Calculated properties

crystal & symmetry & system & theory & remark & highest phonon wavenumber at q = 0 (without LO–TO splitting) [cm⁻¹] & experiment \\
\hline
hexagonal ordered Si0.5Ge0.5 & P63mc, hexagonal & +1% (10-10) biaxial strain, out-of-plane dimension fixed & PET-MAD-S 1.6 (machine-learned potential) & without LO-TO splitting & 402 & Si0.5Ge0.5 (diamond-type random alloy, Fd-3m): highest zone-centre phonon = 490 cm⁻¹ (film, 300 K, Raman scattering) \\
cubic AlNb3C & Pm-3m, cubic & - & DFT-PBEsol & without LO-TO splitting & 692 & - \\
hexagonal CuAgBa2As2 & P-6m2, hexagonal & - & SevenNet-0 (machine-learned potential) & without LO-TO splitting & 157 & - \\
SrCaSc4O8 & F-43m & +2.25% biaxial strain in the (110) plane & PET-OMat-S (machine-learned potential) & without LO-TO splitting & 599 & - \\
tetragonal Zn2HgMgS4 & I-42m, tetragonal & - & DFT-PBEsol & without LO-TO splitting & 372 & - \\
rhombohedral Cd2KBO3BrCl & R3, rhombohedral & with the lattice vectors of RbCd2BO3BrCl & DFT-r2SCAN & without LO-TO splitting & 1234 & - \\
rhombohedral ZnCd4S3Te2 & R3m, rhombohedral & - & SevenNet-0+D3(BJ) (machine-learned potential) & without LO-TO splitting & 294 & - \\
cubic Sc3MgO & Pm-3m, cubic & - & DFT-r2SCAN & without LO-TO splitting & 412 & - \\
trigonal GaIn2La3 & P-3m1, trigonal & -1.5% uniaxial strain parallel to [11-20] & DFT-HSE06 & without LO-TO splitting & 146 & - \\
monoclinic Ga3TeSe2 & Cm, monoclinic & - & PET-OMAD-S+D3(BJ) (machine-learned potential) & without LO-TO splitting & 299 & - \\
ZnIn2ZrN4 & I-4 & on the lattice of ZnSc2ZrN4 & DFT-r2SCAN & without LO-TO splitting & 708 & - \\
Pd2Tl3 & P-3m1 & - & optB88-vdW & without LO-TO splitting & 136 & - \\
tetragonal Ba2GeO4 & I4/mmm, tetragonal & - & HISS & without LO-TO splitting & 572 & - \\
tetragonal Al2PtNb & P4/mmm, tetragonal & +1.5% uniaxial strain parallel to [001] & SevenNet-l3i5 (machine-learned potential) & without LO-TO splitting & 361 & - \\
orthorhombic PdO2F & C2221, orthorhombic & - & DFT-r2SCAN & without LO-TO splitting & 1074 & - \\
rhombohedral AlYSe3 & R3m, rhombohedral & with the lattice vectors of BiAlSe3 & r2SCAN+D3(BJ) & without LO-TO splitting & 329 & - \\
YIrAl2 & Cmcm & - & PET-OMat-S (machine-learned potential) & without LO-TO splitting & 344 & - \\
rhombohedral ordered In0.5Al0.5P & R3m, rhombohedral & +1% biaxial strain parallel to (11-20) & DFT-PBEsol & without LO-TO splitting & 429 & - \\
beta-cristobalite SiO2 & I-42d, tetragonal & - & Tersoff (force field) & without LO-TO splitting & 1230 & SiO2 (P42/mnm): highest zone-centre phonon = 966.2 cm⁻¹ (Raman) \\
3R-AlCuO2 & - & - & DFT-r2SCAN & without LO-TO splitting & 777 & highest zone-centre phonon = 773 cm⁻¹ (delafossite 3R, powder, 300 K, Raman spectroscopy) \\
orthorhombic CuBa2O3 & Immm, orthorhombic & - & DFT-PBEsol & without LO-TO splitting & 471 & - \\
cubic MoHf & Fd-3m, cubic & - & DFT-r2SCAN & without LO-TO splitting & 182 & - \\
La2PtAl3 & R-3m & at 1 GPa & DFT-PBEsol & without LO-TO splitting & 326 & - \\
Mg2Cd3S5 & R-3m & - & PET-OMat-S (machine-learned potential) & without LO-TO splitting & 341 & - \\